Q: What does r2SCAN+U (U by linear response) give for orthorhombic TlBiCu2O4 (space group Imm2, no. 44) (element: Cu)?
A: The band gap calculated with r2SCAN+U using its own U and without V is 1.99 eV.

Task: estimate the r2SCAN+U (U by linear response) result for monoclinic MgFe3B8O16 (space group C2, no. 5) (element: Fe).
Answer: band gap calculated with r2SCAN+U using its own U and without V 6.06 eV

Q: What does r2SCAN+U (U by linear response) give for β-MnO2 (space group P42/mnm, no. 136) (element: Mn)?
A: The band gap calculated with r2SCAN+U using its own U and without V is 0.42 eV.
Experiment gives it a band gap of 0.26 eV (powder).

Q: What does r2SCAN+U (U by linear response) give for orthorhombic FeCl2 (space group Pnnm, no. 58) (element: Fe)?
A: The band gap calculated with r2SCAN+U using its own U and without V is 4.95 eV.